{"formula": "zinc-blende InSb", "sg": "F-43m", "xc": "PBEsol", "cell volume per atom [Å3/atom]": 34.7, "experimental value": "volume = 34.12 Å³/atom (diffraction)"}
{"formula": "YCuMoWO8", "sg": "P1", "xc": "vdW-DF-cx", "cell volume per atom [Å3/atom]": 12.6}
{"formula": "monoclinic GaAl2AsSb2", "sg": "Cm, monoclinic", "xc": "N12", "cell volume per atom [Å3/atom]": 26.4}
{"formula": "cubic NbW", "sg": "Fd-3m, cubic", "xc": "PBEsol+SOC", "cell volume per atom [Å3/atom]": 16.4}
{"formula": "tetragonal In8Ga", "sg": "I4/mmm, tetragonal", "xc": "r2SCAN", "cell volume per atom [Å3/atom]": 25.5}
{"formula": "LiScI4", "sg": "C2/m", "xc": "rVV10", "cell volume per atom [Å3/atom]": 34.1}
{"formula": "HgAs2", "sg": "I4122", "xc": "r2SCAN", "cell volume per atom [Å3/atom]": 26.1}
{"formula": "tetragonal V2Co", "sg": "I4/mcm, tetragonal", "xc": "PET-OMat-S (machine-learned potential)", "cell volume per atom [Å3/atom]": 12.7}
{"formula": "monoclinic Au3InAl", "sg": "P21/m, monoclinic", "xc": "PBEsol", "cell volume per atom [Å3/atom]": 18.6}
{"formula": "orthorhombic In3Se2S2", "sg": "Imma, orthorhombic", "xc": "rMS-RPBEl", "cell volume per atom [Å3/atom]": 26.6}
{"formula": "rhombohedral FePd2Al4", "sg": "R-3m, rhombohedral", "xc": "r2SCAN", "cell volume per atom [Å3/atom]": 14.6}
{"formula": "monoclinic Hf2Ta6SiGe3", "sg": "C2, monoclinic", "xc": "r2SCAN", "cell volume per atom [Å3/atom]": 17.1}
{"formula": "Sr3Sn2GeF18", "sg": "Immm", "xc": "PBEsol", "cell volume per atom [Å3/atom]": 20.2}
{"formula": "tetragonal MnFe4Ni5", "sg": "P4/m, tetragonal", "xc": "PBEsol", "cell volume per atom [Å3/atom]": 10.8}
{"formula": "hexagonal AuCoO2", "sg": "P63/mmc, hexagonal", "xc": "PBEsol", "cell volume per atom [Å3/atom]": 10.8}
{"formula": "Ca3Y", "sg": "P4/nmm", "xc": "r2SCAN", "cell volume per atom [Å3/atom]": 40.3}